DFT results

In experiments on AuCu3 (Pm-3m), the volume is 13.08 Å³/atom (diffraction).
Task: estimate the EAM (force field) result for auricupride (AuCu3).
Answer: atomic volume 13.0 Å³/atom

Task: estimate the PBEsol+D3 result for Cd3ZnTe4 in P-43m.
Answer: atomic volume 31.3 Å³/atom

Task: estimate the MACE-MPA-0+D3(BJ) (machine-learned potential) result for Bi3SbSe2Te4 in No. 6.
Answer: atomic volume 31.6 Å³/atom

In the lab, TaN (P-6m2) shows a volume of 10.78 Å³/atom (diffraction).
Task: estimate the PBE result for WC-type TaN.
Answer: atomic volume 10.9 Å³/atom

Q: What does PBE give for Sc3In2GaN6 in No. 12?
A: The atomic volume is 11.8 Å³/atom.

Task: estimate the PET-OMat-S (machine-learned potential) result for zinc-blende SiGe in No. 216.
Answer: atomic volume 22.0 Å³/atom

Q: What does rigid-ion Morse (force field) give for MgZnO2 in No. 8?
A: The atomic volume is 11.8 Å³/atom.

Q: What does PBEsol give for LiAgF4 in P21/c?
A: The atomic volume is 13.4 Å³/atom.

Task: estimate the PBE+D3(BJ) result for Sb8TeSe4S7 in Pm.
Answer: atomic volume 25.2 Å³/atom

Task: estimate the PBE result for Ga2SbBi in I-42d.
Answer: atomic volume 31.6 Å³/atom

Q: What does AM05 give for BaSnHf2O6 in No. 38?
A: The atomic volume is 14.3 Å³/atom.

Q: What does PBEsol give for AlRe3 in No. 225?
A: The atomic volume is 14.3 Å³/atom.

As measured, ZrCo2Sn (Fm-3m) has a volume of 15.13 Å³/atom (diffraction).
Q: What does PET-OMat-S (machine-learned potential) give for Heusler ZrCo2Sn in No. 225?
A: The atomic volume is 15.6 Å³/atom.

Task: estimate the PBEsol result for TeSe2 in No. 1.
Answer: atomic volume 26.0 Å³/atom

Experiment gives Co (Fm-3m) a volume of 11.13 Å³/atom (291 K, diffraction).
Task: estimate the r2SCAN result for fcc Co.
Answer: atomic volume 10.9 Å³/atom

Task: estimate the r2SCAN+rVV10 result for RbKW2O6 in No. 225.
Answer: atomic volume 12.3 Å³/atom